DFT results

crystal & symmetry & system & method & remark & result & observed \\
\hline
tetragonal Pt2Si & - & - & r2SCAN & - & lowest zone-center optical phonon frequency (negative if imaginary) 136.9 cm⁻¹; ρph(300 K) in the ab plane 4.691 uOhm cm; phonon-limited electrical resistivity ρc at room temperature 3.426 uOhm cm; electron-phonon mass enhancement parameter λ 0.265; mean free path of electrons at room temperature 35.82 nm & Pt2Si (I4/mmm): resistivity 35.2 μΩ cm (film, 295 K, four-point probe) \\
O4VY & Cmcm & - & GAM & doubtful: it includes the strain energy of another functional's geometry & E_f -2.60 eV per atom & - \\
Al4CuRu & P3m1 & - & PET-OMAD-S (machine-learned potential) & - & modulus of rigidity (Hill average) 42.71 GPa; Young's modulus (Voigt–Reuss–Hill average) 113.2 GPa; C11 181.0 GPa; C12 81.20 GPa; C13 75.04 GPa; C33 148.9 GPa & - \\
CuRh4Ti5 & P4/mmm & - & PET-OMat-S (machine-learned potential) & - & E_f -0.60 eV per atom & - \\
MoP & P-6m2 & - & MS0 & - & volume per atom 14.3 Å³ per atom & volume 14.35 Å³/atom (diffraction) \\
CaSbSr & I4/mmm & pressurized to 2 GPa & BEEF-vdW & - & volume per atom 33.4 Å³ per atom & - \\
Ba2NbO6Sn & Fm-3m & - & PBEsol & - & volume per atom 14.7 Å³ per atom & - \\
ordered NaIn0.5Ga0.5Te2 & I-4 & - & r2SCAN+D3(BJ) & doubtful: it includes the strain energy of another functional's geometry & E_f -0.71 eV per atom & - \\
rutile O2Sn & P42/mnm & - & HSE06 & - & calculated Eg 2.86 eV & band gap 3.8 eV (rutile, powder, UV-vis-NIR diffuse reflectance) \\
BeP4Si2Zn & I-4 & - & PBEsol & doubtful & me* 0.31 m₀ & - \\
Mn3Pt2 & P4/mmm & - & PBEsol & not the ground state; doubtful & isotropic aggregate VS 2.384 km s⁻¹; Debye temperature from elastic constants 332.3 K & - \\
CuLiSe & F-43m & keeping the LiCuS lattice & DD-r2SCANH & - & calculated Eg 2.22 eV & - \\
NbCrN & P4/nmm & -1% uniaxial strain along [001] & r2SCAN & - & lattice constant a 3.014 Å; lattice parameter c 7.284 Å; crystallographic density Dx 7.976 g/cm3; average nearest-neighbor distance 2.063 Å; d_min(Cr–first shell) 2.020 Å; longest Cr–neighbour distance in the first coordination sphere 2.020 Å & unstrained NbCrN (Z-phase, P4/nmm): a = 3.037, c = 7.391 Å \\
NiO4W & P2/c & under biaxial strain of +0.75% in the (010) plane & optB88-vdW & not the ground state & calculated Eg 0.57 eV & NiO4W (P2/c): optical gap 3.0 eV (from a Tauc plot that assumes an indirect gap, at room temperature, by optical absorption, on a platelet of compacted powder) \\
WRu2Cu & Fm-3m & - & HSE06 & - & E_f 0.03 eV per atom & - \\
CaCs2MgP2 & P-4m2 & - & PBEsol & - & total (electronic + ionic) dielectric constant 12.5 & - \\
BeHg2Zn2Se5 & I-4m2 & -1.2% uniaxial strain along [100] & HSE06 & - & lowest zone-center optical phonon frequency (negative if imaginary) 26.38 cm⁻¹ & - \\
LaPd3Si & P4mm & - & LDA & doubtful: it includes the strain energy of another functional's geometry & E_f -0.87 eV per atom & - \\
Cs2O4Te & I4/mmm & - & HSE06 & - & bulk modulus B0 26 GPa & - \\
AsB3GaN3 & P3m1 & - & r2SCAN & without LO-TO splitting & maximum zone-center phonon frequency (no LO-TO splitting) 1095 cm⁻¹ & - \\
InLuZn & P-62m & - & r2SCAN & - & lowest zone-center optical phonon frequency (negative if imaginary) 80.83 cm⁻¹ & - \\
AsLaO6Ra2 & Fm-3m & - & SOGGA & without LO-TO splitting & maximum zone-center phonon frequency (no LO-TO splitting) 706 cm⁻¹ & - \\
Al3AsBP3 & Pm & - & GFN1-xTB (tight binding) & - & volume per atom 19.0 Å³ per atom & - \\
F6KOs & R-3m & - & LDA & - & E_f -2.35 eV per atom & - \\
ordered InSe0.5S0.5 & Cm & -1% axial strain in the [010] direction & r2SCAN+D3(BJ) & doubtful: two programs disagree under rev-vdW-DF2 & calculated Eg 1.55 eV & - \\
TlSnGaF6 & P3 & - & LDA & - & me* 0.70 m₀ & - \\
Ta2GaSi & R3m & - & PBEsol & without LO-TO splitting & maximum zone-center phonon frequency (no LO-TO splitting) 441 cm⁻¹ & - \\
Ba2Ca6La3Sr & I4mm & +3% biaxial strain parallel to (110), zero out-of-plane strain & r2SCAN & - & average nearest-neighbor distance 3.905 Å; d_min(Ca–first shell) 3.748 Å; longest Ca–neighbour distance in the first coordination sphere 4.681 Å & - \\
CaScGe2 & Amm2 & on the lattice of YScGe2 & AM05 & - & near-Fermi-level density of states (DOS, window half-width ≈ 0.2 eV) 0.604 states/eV per atom; Fermi velocity averaged over the Fermi surface 3.649 10⁵ m/s & - \\
ordered CdS0.8Se0.2 & Cm & - & HSE06 & - & d_min(S–first shell) 2.546 Å; longest S–neighbour distance in the first coordination sphere 2.556 Å & - \\
BeZn2SeTe2 & P63mc & - & r2SCAN & - & me* 0.16 m₀ & - \\
Ni4SnZr & F-43m & pressurized to 2.5 GPa & HSE12s & without LO-TO splitting & maximum zone-center phonon frequency (no LO-TO splitting) 356 cm⁻¹ & - \\